[PBE0] Bi4Si3O12 in I-43d, Se-on-Si substitution, 1 in 6: calculated widest band gap in the vicinity of the Fermi level = 4.701 eV, calculated gap between the highest occupied and lowest unoccupied levels = 4.701 eV [experiment: undoped Bi4Si3O12 (I-43d): optical gap = 4.35 eV (single crystal, transmission cut-off wavelength)]
[HSE06] β-Ba2TiO4, In-on-Ti substitution, 1 in 4: calculated widest band gap in the vicinity of the Fermi level = 2.635 eV, calculated gap between the highest occupied and lowest unoccupied levels = 2.281 eV, M_tot per cell = 1 Bohr magnetons, largest atomic spin magnetic moment = 0.553 Bohr magnetons
[PBEsol] HgZn3SSe3 in P1, neutral Se interstitial, 32-atom cell: calculated widest band gap in the vicinity of the Fermi level = 0.565 eV, calculated gap between the highest occupied and lowest unoccupied levels = 0.565 eV
[HSE06] KHTeOF4 in P21, neutral F vacancy (site 3 of 4), 32-atom cell: calculated widest band gap in the vicinity of the Fermi level = 3.111 eV, calculated gap between the highest occupied and lowest unoccupied levels = 2.223 eV, M_tot per cell = 1 Bohr magnetons
[B3LYP] theta-Al2O3, Pb-on-Al substitution (6-fold site), 1 in 12: calculated widest band gap in the vicinity of the Fermi level = 3.195 eV, calculated gap between the highest occupied and lowest unoccupied levels = 1.416 eV, M_tot per cell = 0.993 Bohr magnetons, largest atomic spin magnetic moment = 0.315 Bohr magnetons [experiment: undoped Al2O3 (θ, C2/m): band gap = 7.4 eV]
[M08-SO] RbAuCl4 in C2/c, Se-on-Cl substitution (4-fold site), 1 in 24: calculated widest band gap in the vicinity of the Fermi level = 4.726 eV, calculated gap between the highest occupied and lowest unoccupied levels = 4.726 eV, M_tot per cell = 1 Bohr magnetons, largest atomic spin magnetic moment = 0.608 Bohr magnetons [experiment: undoped RbAuCl4 (layered ABX4 type, monoclinic, C2/c): optical gap = 2.37 eV (powder absorption spectroscopy)]
[HSE06] stannite Cu2ZnSiTe4: calculated widest band gap in the vicinity of the Fermi level = 1.133 eV, calculated gap between the highest occupied and lowest unoccupied levels = 1.133 eV [experiment: band gap = 1.47 eV (tetragonal)]
[GW (G₀W₀@r2SCAN)] Sr6SeTe5 in C2/m, Bi substituting for Te (site 1 of 3), 1 in 15: calculated widest band gap in the vicinity of the Fermi level = 1.112 eV, calculated gap between the highest occupied and lowest unoccupied levels = 1.015 eV